compound & space group & system & theory & remark & result & lab value \\
\hline
GaAuS2 & P3m1, no. 156 & - & PBE & - & mean density of states in a window of roughly ±0.2 eV centred on EF 0.158 states/eV per atom; Fermi velocity averaged over the Fermi surface 2.196 10⁵ m/s & - \\
Sr2TiMoO6 & I4/m & - & HSE06 & - & largest on-site spin moment 0.906 μB & - \\
AlGa2P3 & P3m1, no. 156 & - & GFN1-xTB (tight binding) & - & elastic stiffness coefficient c44 33.63 GPa & - \\
cubic TiBaO3 & Pm-3m, no. 221 & - & PBE & - & V/N 13.1 Å^3/atom & volume 12.87 Å³/atom (diffraction) \\
Mo4YN5 & P4/mmm, no. 123 & +1.5% [001] uniaxial strain & PET-OMAD-S (machine-learned potential) & - & V/N 17.7 Å^3/atom & - \\
ordered Si2.5Ge0.5C2 & I-4m2, no. 119 & - & MACE-MPA-0 (machine-learned potential) & - & elastic stiffness coefficient c44 87.70 GPa; νH 0.281; Vickers hardness predicted by an empirical model 13.16 GPa; isotropic aggregate VP 8.965 km s⁻¹; S-wave velocity of the polycrystalline material 4.945 km s⁻¹; Debye temperature derived from elastic moduli 713.4 K & - \\
ScSbS3 & - & nanosheet & PBE & - & reciprocal of the direction-averaged inverse hole effective mass 0.477 mₑ & - \\
SnAg & R-3m, no. 166 & - & r2SCAN+D3(BJ) & doubtful & Fermi velocity averaged over the Fermi surface 12.88 10⁵ m/s & - \\